Computed values

Pb5Ge3O8 (Cm)
functional: rev-vdW-DF2
formation energy per atom: -1.19 eV atom⁻¹

V5GaC2 (I4/mcm)
functional: PBE
net magnetization: 0.00 Bohr magnetons per atom

zirconium molybdenum silicide ZrMoSi4 (P2, monoclinic)
functional: LDA
density of states within about 0.4 eV of the Fermi energy: 0.292 states/eV per atom

W (Im-3m, cubic), +1% biaxial strain in the (001) plane
functional: PBEsol
cell volume per atom: 15.9 Å³/atom
experiment: unstrained W (Im-3m): volume 15.85 Å³/atom (diffraction)

InAlN2 (P3m1), -1% uniaxial strain along [0001]
functional: PBE
frequency of the lowest Γ-point optical mode (negative values denote imaginary frequencies): 144.1 cm^-1

ordered WS1.75Se0.25 (Pm, monoclinic), -2.4% biaxial strain in the (001) plane
functional: PBE+D3(BJ)
a: 5.355 angstrom
b-axis lattice constant: 3.093 angstrom
cell length c: 12.34 angstrom
density ρ: 8.441 g/cm3
average nearest-neighbour interatomic distance: 2.403 angstrom
d_min(W–first shell): 2.388 angstrom

Ag5NiSn2 (Pm), +0.5% biaxial strain in the (100) plane
functional: PBE
density of states within about 0.2 eV of the Fermi energy: 0.410 states/eV per atom

Zn4ZrP2As2 (P4/mmm, tetragonal), +2% biaxial strain in the (001) plane
functional: rev-vdW-DF2
density of states within about 0.2 eV of the Fermi energy: 0.160 states/eV per atom

ordered In0.8Al0.2P (R3m, rhombohedral)
functional: PET-OMat-S (machine-learned potential)
cell volume per atom: 25.2 Å³/atom

Hg-Pb compound HgPb (P-6m2, hexagonal)
functional: PET-MAD-S 1.6 (machine-learned potential)
cell volume per atom: 28.2 Å³/atom

rock-salt AlAs
functional: PBEsol
density of states within about 0.2 eV of the Fermi energy: 0.419 states/eV per atom
⟨v_F⟩: 7.434 10⁵ m/s

trigonal GeSb4Te7, -1% uniaxial strain along [0001]
functional: HSE06@PBE
remark: doubtful: the step to a band edge, which was taken from another method's bands, may not hold here
calculated electronic band gap: 0.23 eV
experiment: GeSb4Te7 (amorphous): optical gap 0.5 eV (film, optical transmission)

thallium sodium fluoride TlNaF2 (R-3m, rhombohedral), on the lattice of KNaF2
functional: PBE0@PBE
calculated electronic band gap: 4.03 eV

ordered Ba0.5Sr0.5F2 (P4/nmm, tetragonal), +1% biaxial strain in the (001) plane
functional: r2SCAN
calculated direct band gap: 7.447 eV

silver bromide AgBr, freestanding sheet
functional: PBEsol+SOC
electron affinity: 4.57 eV

Li12TeMoN8 (P-4m2, tetragonal)
functional: PBEsol
cell volume per atom: 9.9 Å³/atom

ordered AlAs0.5Sb0.5 (R3m, rhombohedral), +2% biaxial strain in the (11-20) plane, other dimensions held
functional: PBE0
calculated electronic band gap: 1.46 eV

cesium magnesium fluoride CsMgF3 (Pm-3m, cubic)
functional: LDA
cell volume per atom: 13.8 Å³/atom

VCuCl2F (C2/m, monoclinic), at 4.5 GPa
functional: r2SCAN
cell volume per atom: 16.5 Å³/atom

TiTaC2 (P4/mmm)
functional: PBEsol
θ_D^el: 720.4 K

gallium aluminum arsenide GaAl5As6 (P3m1, trigonal)
functional: PBE
calculated direct band gap: 1.167 eV

GeSi2 (P-3m1, trigonal), +1.2% biaxial strain in the (0001) plane
functional: PBE
calculated electronic band gap: 0.52 eV

Na2SeO (P-6m2, hexagonal), at 5 GPa
functional: HSE06@PBE
calculated direct band gap: 1.254 eV

Ac-Zn-Sn compound Ac2ZnSn (Fm-3m, cubic)
functional: MACE-MPA-0 (machine-learned potential)
polycrystalline longitudinal sound velocity: 2.545 km/s
polycrystalline transverse sound velocity: 1.216 km/s
θ_D^el: 127.5 K